hexagonal perovskite cesium magnesium chloride
functional: HSE06
theoretical band-gap energy: 6.65 eV
measured: band gap = 8.5 eV

Zn2B2O5 [Cm]
functional: HSE06
theoretical band-gap energy: 5.19 eV

F8 H22 Mg15 [C2/m, monoclinic]
functional: HSE06
theoretical band-gap energy: 5.80 eV

As2 Cu1 La1 Zn1 [P3m1, trigonal]
functional: DD-r2SCANH with spin-orbit coupling
theoretical band-gap energy: 0.40 eV

Ba1 Na1 P1 [P-62m, hexagonal]
functional: GW (G₀W₀@r2SCAN)
theoretical band-gap energy: 1.82 eV

zavaritskite (bismuth oxyfluoride)
functional: HSE06
theoretical band-gap energy: 4.51 eV
measured: band gap = 3.4 eV

CaCr2As2 [I4/mmm]
functional: r2SCAN
theoretical band-gap energy: 0.00 eV

T′-Sm2CuO4 [I4/mmm]
functional: r2SCAN
remark: 4f levels left out
theoretical band-gap energy: 0.28 eV
measured: optical gap = 1.2 eV

Br6 K1 V1 [Pa-3, cubic]
functional: HSE06
theoretical band-gap energy: 1.30 eV

hemimorphite (Zn4Si2O7(OH)2·H2O)
functional: HSE06
theoretical band-gap energy: 5.26 eV

AsSI [P21/c]
functional: HSE06
theoretical band-gap energy: 2.64 eV

F2 Na1 Nb1 O2 [P21/c, monoclinic]
functional: r2SCAN
theoretical band-gap energy: 3.90 eV